In the lab, ScVO4 (I41/amd) shows a volume of 11.72 Å³/atom (diffraction). We ran r²SCAN on monoclinic scandium vanadate in P2/c, monoclinic and found that its average volume per atom is 10.2 Å³ per atom.

We ran r²SCAN on rhombohedral ScZr2B4C in R-3m, rhombohedral and found that its modulus of rigidity is 205 GPa and its Young's modulus (Y) is 468 GPa.

We ran r²SCAN on monoclinic Ba3GaN3 in P21/c, monoclinic and found that its magnetic moment is 0.00 μ_B/atom.

When tetragonal ordered Hf0.5Ti2.5Te (101) in P-4m2, tetragonal is calculated with r²SCAN+rVV10, the surface formation energy is 1.36 J/m^2.

We ran r²SCAN on orthorhombic MoGaAl4 in C2221, orthorhombic and found that its magnetic moment is 0.00 μ_B/atom.

When CaGa2As2 in R-3m is calculated with r²SCAN+rVV10, the modulus of rigidity is 45 GPa and the Young's modulus (Y) is 109 GPa.

We ran r²SCAN+rVV10 on monoclinic ordered Zr0.75Ti0.25O2 (21-1) in P21, monoclinic and found that its surface formation energy is 1.31 J/m^2.

We ran r²SCAN+rVV10 on NaLi7Mg4Cd4Bi8 in I-4m2 and found that its crystallographic density Dx is 5.99 g cm⁻³, its energy above the convex hull of competing phases is 17 meV per atom and its atomisation energy per atom is 2.30 eV atom⁻¹.